Q: What does DFT (PBE) give for calcium yttrium sulfide (Ca2Y2S5) (space group C2/m)?
A: The volume is 25.4 Å³/atom.

Q: What does DFT (r2SCAN) give for potassium thorium fluoride (K3ThF7) (space group P4/mbm)?
A: The volume is 18.6 Å³/atom.

Q: What does r2SCAN+rVV10 give for Rb2CuSbCl6 (space group Fm-3m)?
A: The volume is 26.7 Å³/atom.

Task: estimate the r2SCAN+rVV10 result for tantalum(IV) iodide (space group Cmc21).
Answer: volume 36.1 Å³/atom

Task: estimate the r2SCAN+rVV10 result for francium aluminum chloride (Fr3AlCl6) (space group P21/m).
Answer: volume 34.3 Å³/atom

Task: estimate the r2SCAN+U result for Ti8O11 (space group C2/m).
Answer: volume 11.2 Å³/atom

Q: What does DFT (r2SCAN) give for cesium silver mercury oxide (Cs4AgHgO4) (space group C2/m)?
A: The volume is 27.9 Å³/atom.

Q: What does DFT (r2SCAN) give for calcium magnesium fluoride (CaMgF4) (space group C2/c)?
A: The volume is 12.2 Å³/atom.

Q: What does DFT (PBE) give for karrooite (magnesium dititanate)?
A: The volume is 11.6 Å³/atom.
Measurements on MgTi2O5 (Cmcm) find a volume of 11.37 Å³/atom (diffraction).

Q: What does DFT (r2SCAN) give for KPS3 (space group Immm)?
A: The volume is 26.5 Å³/atom.

Q: What does r2SCAN+rVV10 give for AgCrPS5 (space group C2/m)?
A: The volume is 20.9 Å³/atom.

Task: estimate the r2SCAN+rVV10 result for sodium lithium sulfide (Na3Li7S5) (space group I4mm).
Answer: volume 16.4 Å³/atom